First-principles data

monoclinic As3 K5 Sn1 (P2₁/c) was studied in PET-OMat-S (machine-learned potential), where its volume per atom equals 34 Å3/atom. Measurements on it find a volume of 32.29 Å³/atom (293 K, diffraction).
monoclinic Al1 In1 O3 (Cc) (-1.5% [010] uniaxial strain) was studied in DFT-PBE, where its unit-cell parameter a equals 9.958 Å, its lattice parameter b equals 6.043 Å, its c equals 5.462 Å, its crystallographic density Dx equals 4.095 g/cc, its average distance from each atom to its closest neighbor equals 1.838 Å and its distance from indium to the closest atom in its first coordination shell equals 2.098 Å.
Within PET-OMAD-S (machine-learned potential), monoclinic Bi4 Pb7 Se13 (C2/m) is found to have a volume per atom of 29 Å3/atom. In experiments on it, the volume is 28.80 Å³/atom (300 K, diffraction).
Sr2Cu2SiGe (Pmm2) (-2% biaxial strain in the (001) plane) was studied in DFT-PBEsol, where its volume per atom equals 22 Å3/atom.
Within PET-OMat-S (machine-learned potential), tetragonal ordered PtGe₀.₅Si₀.₅ (P4/mmm) (at a pressure of 8 GPa) is found to have a volume per atom of 15 Å3/atom.
trigonal ordered ZnS₀.₅Se₀.₅ (P3m1) (P3m1-ordered, unlike-pair fraction 12%) was studied in PET-OMat-S (machine-learned potential), where its total energy with respect to the P63mc-ordered phase equals -0.547 meV/atom.
rhombohedral Ba1 Fe2 Hf1 O6 (R32) was studied in DFT-PBEsol, where its volume per atom equals 11 Å3/atom.
Within DFT-PBEsol, orthorhombic Al2 N3 Y1 (Immm) (remark: without LO-TO splitting) is found to have a top zone-centre optical mode of 652 cm-1.
Within r2SCAN+rVV10, PbBiSbSe4 (R3m) is found to have a ΔHf of -0.4 eV per atom.
trigonal Hf1 S2 (P3̄m1) (using the HfSe₂ cell parameters) was studied in DFT (LDA), where its directionally averaged hole effective mass (harmonic mean) equals 0.825 m_e.
trigonal Al1 Mo1 N2 (P3m1) was studied in PET-OMAD-S (machine-learned potential), where its volume per atom equals 11 Å3/atom.
monoclinic Ag1 Al5 Cu4 (C2/m) was studied in DFT (r2SCAN), where its ΔHf equals -0.2 eV per atom.
Within DFT-PBE, NaLaZr2O6 (P4/mmm) (at 12 GPa) is found to have a calculated direct band gap of 3.412 eV.
Within Tersoff (force field), 3C-SiC (F-43m) (-1% biaxial strain in the (111) plane) is found to have a strain energy per atom of 3.909 meV/atom and an average of the two in-plane principal stresses (tension taken as positive) of -6.159 GPa.
Within DFT-PBE, Mg2PBr (P3m1) (-1.2% biaxial strain in the (0001) plane) is found to have a volume per atom of 23 Å3/atom.
A sheet of GaS (+3% uniaxial strain in its plane, at right angles to a shortest lattice vector) was studied in LDA (VWN), where its calculated bandgap energy equals 1.8 eV.
Within DFT-PBE, monoclinic Fe6 Ru1 (C2/m) (remark: doubtful: it includes the strain energy of another functional's geometry) is found to have a ΔHf of 0.1 eV per atom.
Within MACE-MPA-0 (machine-learned potential), GaInN2 (P3m1) is found to have a ΔHf of -0.2 eV per atom.
Within PET-MAD-S 1.6 (machine-learned potential), TaNbAsP (Imm2) (-3% uniaxial strain along [100]) is found to have a strain energy per atom of 11.03 meV/atom and an applied uniaxial stress (σ > 0 for tension) of -7.127 GPa.
Within AM05, rhombohedral In1 N5 Sc3 Y1 (R3m) is found to have an electron effective mass of 0.35 m_e.
Within GW (G0W0 from LDA), RbHgF3 (Pm-3m) (+3% biaxial strain in the (001) plane) is found to have a calculated direct band gap of 4.561 eV.
Within DFT-PBEsol, an atomically thin sheet of S2 W1 (-2% in-plane biaxial strain) is found to have a minimum optical phonon frequency ω_min at the Γ point (imaginary modes negative) of 298.8 cm-1.
Within PBEsol+D3(BJ), orthorhombic ordered In₀.₅Al₀.₅P₀.₅Sb₀.₅ (Pmm2) (+1.2% [001] uniaxial strain) is found to have a strain energy per atom of 0.638 meV/atom and an applied uniaxial stress (σ > 0 for tension) of 0.653 GPa.
delafossite CuInO2 (R-3m) (+2.25% biaxial strain in the (0001) plane, other dimensions held) was studied in PET-OMAD-S (machine-learned potential), where its minimum optical phonon frequency ω_min at the Γ point (imaginary modes negative) equals 117.2 cm-1.
hexagonal Al5 Co2 (P6₃/mmc) ((0001) biaxial strain, ε = -3%) was studied in EAM (force field), where its volume per atom equals 13 Å3/atom. In experiments on unstrained Al5 Co2 (P63/mmc), the volume is 13.67 Å³/atom (diffraction).
Within DFT (r2SCAN), monoclinic Ag7 Au1 In1 Sn1 (Pm) is found to have a volume per atom of 19 Å3/atom.
Within DFT-PBEsol, rhombohedral Hf1 N7 Ti4 V2 (R3m) (remark: doubtful: it includes the strain energy of another functional's geometry) is found to have a ΔHf of -1.9 eV per atom.
rhombohedral ordered In₀.₅Al₀.₅Sb (R3m) (at a pressure of 1 GPa) was studied in DFT-PBE, where its minimum optical phonon frequency ω_min at the Γ point (imaginary modes negative) equals 38.49 cm-1.
orthorhombic Cu7 Pd1 (Pmm2) was studied in GFN1-xTB (tight binding), where its VRH shear modulus G equals 22.20 GPa and its Young's modulus E in the Hill approximation equals 61.12 GPa.
Within MACE-MPA-0 (machine-learned potential), monoclinic ordered Ga₀.₅In₀.₅BN₂ (P2/m) (remark: without LO-TO splitting) is found to have a top zone-centre optical mode of 1711 cm-1.
Within GW (G0W0 from PBE), hexagonal ordered W₀.₅Mo₀.₅Se₂ (P6̄m2) ((0001) biaxial strain, ε = +4.5%) (remark: doubtful) is found to have a calculated bandgap energy of 0.7 eV. In experiments on W0.5Mo0.5Se2 (monolayer, P63/mmc), the optical gap is 1.57 eV (monolayer, 300 K, photoluminescence).
tetragonal ordered Ba₀.₅Sr₀.₅TiO₃ (P4/mmm) (+1% [001] uniaxial strain) was studied in DFT-PBEsol, where its calculated bandgap energy equals 1.8 eV. Experimentally, Ba0.5Sr0.5TiO3 (alloy, Pm-3m) has a band gap of 3.46 eV (film, optical absorption edge).